DFT results

Q: What does GGA-PBEsol give for Hf2ZrGeO8 (space group Cmmm)?
A: The E_form is -3.08 eV atom⁻¹.

Q: What does r²SCAN give for LaTlTe2 (space group R-3m, rhombohedral)?
A: The effective mass of electrons is 0.78 m₀.

Task: estimate the r²SCAN result for NbRu2Al (space group Fm-3m, cubic).
Answer: volume 14.6 Å^3/atom
Measurements on it find a volume of 14.43 Å³/atom (diffraction).

Task: estimate the HISS result for 2H-MoTe2 ((11-20) in-plane biaxial strain of +0.75%) (remark: doubtful).
Answer: hole effective mass mh* harmonically averaged over directions 1.106 m₀

Task: estimate the GGA-PBEsol result for ordered Mg0.4Hg0.6S0.8Se0.2 (space group I-4m2, tetragonal).
Answer: hole effective mass mh* harmonically averaged over directions 0.240 m₀, VRH shear modulus G 16.09 GPa, isotropic Young's modulus in the Voigt–Reuss–Hill (VRH) scheme 44.09 GPa, elastic stiffness c11 85.85 GPa and elastic stiffness c12 35.88 GPa

Task: estimate the HSE12s result for Fe2Rh8Zn2SnPb3 (space group I4/mmm, tetragonal) (+1.6% [001] uniaxial strain, lateral dimensions fixed).
Answer: calculated band-gap energy 0.00 eV

Task: estimate the optB88-vdW result for CSe2 (space group P42/mnm, tetragonal) (external pressure of 3 GPa) (remark: without LO-TO splitting).
Answer: highest phonon wavenumber at q = 0 (without LO–TO splitting) 1240 cm⁻¹

Q: What does rMS-RPBEl give for Hf2FeCo (space group P4/mmm, tetragonal)?
A: The density of states within about 0.2 eV of the Fermi energy is 0.521 states/eV per atom, the ⟨vF⟩ is 4.034 10⁵ m/s, the near-EF spin polarization is 65.91 % and the maximum local spin moment is 1.126 μB.

Q: What does CHGNet 0.3.0 (machine-learned potential) give for H4MnO2Cl2 (space group C2/m, monoclinic) (+3% [001] uniaxial strain, lateral dimensions fixed) (remark: not the ground state; doubtful: it relaxed to a cell whose proportions differ from the given one's by over 8%)?
A: The energy difference ΔE with respect to the unstrained lattice is 0.847 meV per atom and the uniaxial stress σ (positive in tension) is 0.608 GPa.

Q: What does HSE12s give for Ru2PdNiSiGe3 (space group Cm, monoclinic)?
A: The calculated band-gap energy is 0.00 eV.

Task: estimate the GLLB-SC result for wurtzite ZnSe (space group P63mc) (-1.5% uniaxial strain along [11-20]).
Answer: effective mass of electrons 0.12 m₀
In the lab, unstrained ZnSe (zincblende, F-43m) shows an electron mass of 0.14 m_e (300 K).

Task: estimate the PBEsol+DMFT result for La2VNiO6 (space group R-3, rhombohedral) ((0001) in-plane biaxial strain of -1%) (remark: not the ground state).
Answer: maximum PM-phase persistent d-shell moment 1.831 μB and largest instantaneous d-electron local moment 1.886 μB

Q: What does PET-OMat-S (machine-learned potential) give for AgInGa5 (space group P4/mmm, tetragonal) ((110) in-plane biaxial strain of +2.4%) (remark: doubtful: it relaxed to a cell whose proportions differ from the given one's by over 8%)?
A: The volume is 21.5 Å^3/atom.

Q: What does r²SCAN+D3(BJ) give for W2TiS2Se4 (space group P3m1, trigonal) (uniaxially strained by -3.6% along [11-20])?
A: The average transverse strain is 0.665 %.

Q: What does PET-OMat-S (machine-learned potential) give for CdIn4P4S (space group R3m)?
A: The elastic stiffness c44 is 24.37 GPa, the Poisson's ratio (Hill) is 0.290, the isotropic aggregate VP is 4.540 km/s, the transverse wave speed cT in a polycrystalline solid is 2.469 km/s and the θD from elastic constants is 275.3 K.

Q: What does PET-MAD-S 1.6 (machine-learned potential) give for In3S4 (space group Fd-3m, cubic) (uniaxially strained by -0.5% along [001])?
A: The volume is 24.1 Å^3/atom.
In the lab, unstrained In3S4 (Fd-3m) shows a volume of 22.02 Å³/atom (diffraction).

Task: estimate the EAM (force field) result for CoPt12Pd3 (space group P4/mmm, tetragonal).
Answer: elastic stiffness c44 85.41 GPa, Poisson's ratio (Hill) 0.390, isotropic aggregate VP 4.408 km/s, transverse wave speed cT in a polycrystalline solid 1.873 km/s and θD from elastic constants 257.5 K

Q: What does HSE give for TiSn2SSe5 (space group P3m1) (on the lattice of HfSn2SSe5)?
A: The calculated band-gap energy is 1.10 eV.

Q: What does GGA-PBEsol give for InCuSb (space group F-43m, cubic)?
A: The E_form is 0.02 eV atom⁻¹.

Q: What does MS2 give for AgAlFBr3 (space group P1, triclinic)?
A: The calculated minimum vertical band gap is 3.676 eV.

Q: What does LDA give for TiSiO4 (space group F-43m, cubic) (remark: doubtful)?
A: The hole effective mass mh* harmonically averaged over directions is 1.602 m₀.

Q: What does AM05 give for CoAg2Cu3Sn6 (space group P3m1, trigonal) (remark: doubtful: it includes the strain energy of another functional's geometry)?
A: The E_form is 0.06 eV atom⁻¹.

Task: estimate the HSE result for alpha-Mg2C3.
Answer: E_form 0.13 eV atom⁻¹
Experimentally, it has a formation enthalpy of 79.5 kJ/mol (298 K).

Task: estimate the HSE result for hexagonal Gd2O3 (space group P-3m1, trigonal) ((11-20) in-plane biaxial strain of +1.6%) (remark: doubtful: the k-points may have missed a band edge, or a crossing of bands).
Answer: calculated band-gap energy 5.54 eV
Experiment gives unstrained Gd2O3 (Ia-3) a band gap of 5.4 eV (at an unstated temperature).

Q: What does GGA-PBEsol give for NbIr (space group Pnma)?
A: The calculated band-gap energy is 0.00 eV.
When NbIr (phase not stated) is measured, the band gap is 0 eV (a metal, no gap).

Task: estimate the MACE-MPA-0 (machine-learned potential) result for Ta3HgN (space group Cmcm, orthorhombic).
Answer: volume 15.6 Å^3/atom

Task: estimate the LDA result for Mn2CrSe4 (space group P-42m, tetragonal) (remark: doubtful: it includes the strain energy of another functional's geometry).
Answer: E_form -0.09 eV atom⁻¹

Task: estimate the HSE12 result for ordered Ge0.2Si0.8C (space group P3m1, trigonal) (same cell size and shape as SnSi4C5).
Answer: calculated minimum vertical band gap 4.281 eV

Q: What does HSE give for Fe2Pt5Zn (space group I4/mmm, tetragonal)?
A: The calculated band-gap energy is 0.00 eV.

Task: estimate the PET-MAD-S 1.6 (machine-learned potential) result for In4Se3 (space group Pnnm, orthorhombic).
Answer: volume 28.3 Å^3/atom

Q: What does GGA-PBEsol give for ordered Pb3Si0.5Ge0.5O (space group P4/mmm, tetragonal)?
A: The volume is 23.9 Å^3/atom.

Task: estimate the GGA-PBEsol result for Y2Mn2Ga2B (space group C2/m) (-0.5% biaxial strain in the (100) plane).
Answer: volume 16.1 Å^3/atom